DFT results

orthorhombic FeB$_4$, (101) facet; DFT-r2SCAN; surface energy σ 1.81 J m⁻²
T′-Nd2CuO4; DFT-HSE06 (remark: 4f levels left out); calculated band gap E$_g$ 2.34 eV
AcS$_2$ [P4/mbm]; GW (G0W0@r2SCAN); calculated band gap E$_g$ 1.81 eV
InSbO$_3$ [R3m]; r2SCAN+rVV10; crystallographic density D$_x$ 6.09 g/cm^3; energy relative to competing phases 86 meV atom⁻¹; E$_{coh}$ 4.39 eV/atom
Li2CuAs [F-43m]; DFT-HSE06; calculated band gap E$_g$ 1.43 eV
AsTeBr [F$\bar{4}$3m]; DFT-HSE06; calculated band gap E$_g$ 1.55 eV
AlMn$_3$La$_4$Si$_4$B$_{12}$ [C222], (010) facet; DFT-r2SCAN; surface energy σ 1.66 J m⁻²
Tl$_2$PoTe$_3$ [C2/m]; DFT-r2SCAN; bulk modulus 24 GPa
AgTaBa [P$\bar{3}$m1]; DFT-r2SCAN (remark: the magnetic order is undecided); net spin moment 0.02 μB per atom
higher manganese silicide Mn$_4$Si$_7$, nonmagnetic calculation; DFT-r2SCAN; volume 11.6 Å^3/atom [measured: Mn4Si7 (P-4c2): volume 12.12 Å³/atom (diffraction)]
TiMnCaN$_3$ [Imm2]; DFT-r2SCAN; crystallographic density D$_x$ 4.42 g/cm^3; energy relative to competing phases 10 meV atom⁻¹; E$_{coh}$ 5.34 eV/atom
GeTcO$_4$ [P2$_1$/c], (23$\bar{1}$) facet; DFT-r2SCAN; surface energy σ 1.67 J m⁻²
CaSiO3 [R-3]; DFT-r2SCAN; calculated band gap E$_g$ 6.56 eV
cubic perovskite VPbO$_3$; DFT-r2SCAN; net spin moment 0.20 μB per atom
Ga$_2$MnSrO$_6$ [P$\bar{3}$m1]; the learned potential PET-OMATPES, at its own relaxed structure and not DFT's; V$_0$ (MLIP-relaxed structure) 11.49 Å^3/atom; E$_f$ (MLIP energies, MLIP-relaxed geometries) -2.228 eV/atom; ML-potential decomposition energy (negative if stable, all structures relaxed with the same potential) 113 meV atom⁻¹
tetragonal BiPtAlSe4 [P4/nmm]; r2SCAN+rVV10; net spin moment 0.00 μB per atom
SnAuBO$_4$ [P1]; r2SCAN+rVV10 (remark: the magnetic order is undecided); net spin moment 0.00 μB per atom
tetragonal BaGa2GeTe5 [I-4]; DFT-r2SCAN; crystallographic density D$_x$ 4.67 g/cm^3; energy relative to competing phases 125 meV atom⁻¹; E$_{coh}$ 3.18 eV/atom
CdTe [Im$\bar{3}$], start: HSE06; G0W0@HSE06; minimum direct G0W0 band gap (HSE06 starting point) 2.67 eV; E$_g$^dir − E$_g$ (HSE06+G0W0) 0.01 eV [measured: CdTe (sphalerite, F-43m): band gap 1.5 eV (at Γ)]
Mo$_2$Cu$_3$O$_9$ [P$\bar{1}$]; r2SCAN+U; maximum magnetic moment on an individual atom 0.71 μ_B; J$_s$ 0.00 T; energy change from FM to the most stable non-FM ordering -9 meV per magnetic atom [measured: Mo2Cu3O9 (monoclinic P2_1/m, P21/m): ordered moment 0.57 μB (for Cu, 1.6 K, neutron powder diffraction)]
B4O5S [C2]; r2SCAN+rVV10; bulk modulus 40 GPa
Mn$_3$Ta$_2$Zr$_2$ [P6/mmm]; DFT-r2SCAN; shear modulus μ 83 GPa; Young modulus 204 GPa
SnCu$_2$PS$_4$F [C2]; r2SCAN+rVV10; net spin moment 0.00 μB per atom
FeCsSe$_2$ [C2/c]; r2SCAN+rVV10; E$_f$ -0.97 eV/atom